DFT results

LDA predicts that a P-on-C substitution (site 4 of 5) in C$_{5}$Si$_{4}$Sn in R3m, #160 (1 in 20) has a calculated widest gap near the Fermi level of 0.246 eV and a calculated gap between filled and empty levels of 0.000 eV. PBEsol+D3 gives a neutral vacant N site (site 4 of 8) in Ge$_{5}$N$_{8}$Si in Pm, #6 (28-atom cell) (remark: doubtful: the moment doesn't fit the electron count, so bands are partly filled on this k-mesh) a calculated widest gap near the Fermi level of 0.297 eV and a calculated gap between filled and empty levels of 0.000 eV. HSE03 gives Al$_{2}$B$_{3}$GaN$_{6}$ in P3m1, #156 a calculated widest gap near the Fermi level of 4.678 eV and a calculated gap between filled and empty levels of 4.678 eV. HSE06 predicts that pyrite-type ZnSe2 in Pa-3 has a calculated widest gap near the Fermi level of 1.670 eV and a calculated gap between filled and empty levels of 1.670 eV. PBEsol gives YNbO4 in P2/c a calculated widest gap near the Fermi level of 3.376 eV and a calculated gap between filled and empty levels of 3.376 eV. In the lab, YNbO4 (monoclinic fergusonite, C2/c) shows a band gap of 4.56 eV (powder, 300 K, diffuse reflectance). rVV10 gives Ge$_{4}$S$_{2}$SeTe in Pm, #6 a calculated widest gap near the Fermi level of 0.735 eV and a calculated gap between filled and empty levels of 0.735 eV. PBEsol predicts that a P-on-O substitution (site 3 of 8) in LaO$_{8}$ScTa$_{2}$ in P1, #1 (1 in 16) has a calculated widest gap near the Fermi level of 1.419 eV and a calculated gap between filled and empty levels of 0.458 eV. PBE predicts that ferroelectric lithium metatantalate has a calculated widest gap near the Fermi level of 3.805 eV and a calculated gap between filled and empty levels of 3.805 eV. Experimentally, it has a band gap of 4.8 eV (powder, UV-vis diffuse reflectance). HSEsol predicts that scheelite hafnium germanate has a calculated widest gap near the Fermi level of 5.861 eV and a calculated gap between filled and empty levels of 5.861 eV. PBEsol predicts that a Ta-on-Ti substitution in antiferrodistortive strontium titanium oxide (1 in 8) has a calculated widest gap near the Fermi level of 2.068 eV and a calculated gap between filled and empty levels of 0.000 eV. In experiments on undoped SrTiO3 (perovskite, I4/mcm), the band gap is 3.26 eV (single crystal, 3 K, optical absorption). PBE gives a Sb-on-P substitution (site 4 of 4) in Al$_{3}$AsP$_{2}$ in P3m1, #156 (1 in 16) a calculated widest gap near the Fermi level of 1.403 eV and a calculated gap between filled and empty levels of 1.403 eV. HSE06@PBE gives a nanosheet of cadmium(II) iodide (under +2.25% of biaxial strain in its plane) a calculated widest gap near the Fermi level of 3.465 eV and a calculated gap between filled and empty levels of 3.465 eV. LDA gives BeBr2 in P3121 a calculated widest gap near the Fermi level of 4.720 eV and a calculated gap between filled and empty levels of 4.720 eV. HSE06@PBE gives hafnium zirconate in Pc, #7 a calculated widest gap near the Fermi level of 5.702 eV and a calculated gap between filled and empty levels of 5.702 eV. WC predicts that a Br-on-Se substitution (site 4 of 4) in MoSe$_{8}$W$_{3}$ in Pmm2, #25 (12.5% Br) has a calculated widest gap near the Fermi level of 0.313 eV and a calculated gap between filled and empty levels of 0.000 eV. HSE06 predicts that Hf substituting for Zr in ZrO2 in Ccce (under +1.5% of biaxial strain in the (110) plane, 1 in 8) has a calculated widest gap near the Fermi level of 5.697 eV and a calculated gap between filled and empty levels of 5.697 eV. When undoped ZrO2 (phase not stated) is measured, the band gap is 5.8 eV.